DFT results

Within HSE06 hybrid DFT, Ba$_{2}$Mg$_{2}$SeS$_{3}$ (No. 25) (+1% [001] uniaxial strain) is found to have a theoretical band-gap energy of 3.0 eV. Within DFT-LDA, KRhF$_{6}$ (No. 148) is found to have a theoretical band-gap energy of 0.0 eV. Within DSH, barium thiosilicate (No. 11) (same cell size and shape as Sr$_{2}$SiS$_{4}$) is found to have a theoretical band-gap energy of 4.6 eV. Within evGW0@r²SCAN, CdB2GeO6 (R-3) is found to have a theoretical band-gap energy of 6.2 eV. Within r²SCAN+D3(BJ)-ATM, InGa$_{4}$P$_{3}$Sb$_{2}$ (No. 160) (ε$_{biax}$ = +3% in the (0001) plane, all other strains zero) is found to have a theoretical band-gap energy of 0.0 eV. Within PBE0, cubic barium chloride is found to have a theoretical band-gap energy of 7.5 eV. Within HSE06 hybrid DFT, CuAgGa$_{2}$Se$_{2}$Te$_{2}$ (No. 1) is found to have a theoretical band-gap energy of 1.2 eV. Within HSEsol, Pb$_{4}$CGe$_{3}$ (No. 115) (ε$_{biax}$ = +3% in the (001) plane, all other strains zero) is found to have a theoretical band-gap energy of 0.0 eV. GeSb2S2Te2 (R3m) (+1.2% shear strain between [11-20] and [0001]) was studied in r²SCAN0, where its theoretical band-gap energy equals 0.4 eV. In the lab, BN (P-6m2) at ambient pressure shows an optical gap of 6.04 eV (deep-UV cryogenic micro-photoluminescence of the exciton). Within TASK, boron nitride (No. 187) (pressurized to 3 GPa) is found to have a theoretical band-gap energy of 5.8 eV. Within HSEsol, AgAuHgSiSeTe$_{3}$ (No. 1) is found to have a theoretical band-gap energy of 0.6 eV. As measured, SiO2 (P3221) has an optical gap of 8.5 eV (the onset of absorption, not the exciton's peak, at 80 K, by optical absorption, on a single crystal). pyrite-type silicon dioxide (No. 205) (pressurized to 3 GPa) was studied in PBE0, where its theoretical band-gap energy equals 7.5 eV. Sn$_{3}$Ge$_{8}$C (No. 156) was studied in HSE06 hybrid DFT, where its theoretical band-gap energy equals 0.0 eV. When unstrained ZnSe (cubic, F-43m) is measured, the band gap is 2.8 eV. zinc(II) selenide (No. 160) (+1% equibiaxial strain in (0001)) was studied in LC-ωPBE, where its theoretical band-gap energy equals 7.1 eV. Within HSE06 hybrid DFT, K$_{2}$CaCl$_{4}$ (No. 12) (+2% equibiaxial strain in (010)) is found to have a theoretical band-gap energy of 6.4 eV. Cs$_{2}$Rb$_{2}$Au$_{2}$HCl (No. 10) was studied in HISS, where its theoretical band-gap energy equals 2.9 eV. Within HSE06 hybrid DFT, SrCaMo2O8 (I-4) is found to have a theoretical band-gap energy of 5.1 eV. Within DFT (PBEsol), MgHgZnCdTe4 (Cm) (-2% biaxial strain in the (010) plane) is found to have a theoretical band-gap energy of 0.6 eV. TiSn$_{3}$Te$_{3}$S$_{5}$ (No. 6) was studied in rVV10, where its theoretical band-gap energy equals 0.0 eV. Within WC, Mg$_{2}$SSe (No. 115) (+2.4% [001] uniaxial strain) is found to have a theoretical band-gap energy of 2.6 eV. Sn$_{2}$Te$_{5}$ (No. 12) was studied in DFT-LDA, where its theoretical band-gap energy equals 0.5 eV. Within r2SCAN meta-GGA, zirconium monotelluride (No. 186) (remark: doubtful: the gap is so narrow that the bands may be crossed or inverted) is found to have a theoretical band-gap energy of 0.1 eV. TaRu$_{2}$Pt (No. 119) was studied in HSE06 hybrid DFT, where its theoretical band-gap energy equals 0.0 eV. Within r²SCAN50, K$_{2}$LiScI$_{5}$Br (No. 8) is found to have a theoretical band-gap energy of 6.2 eV.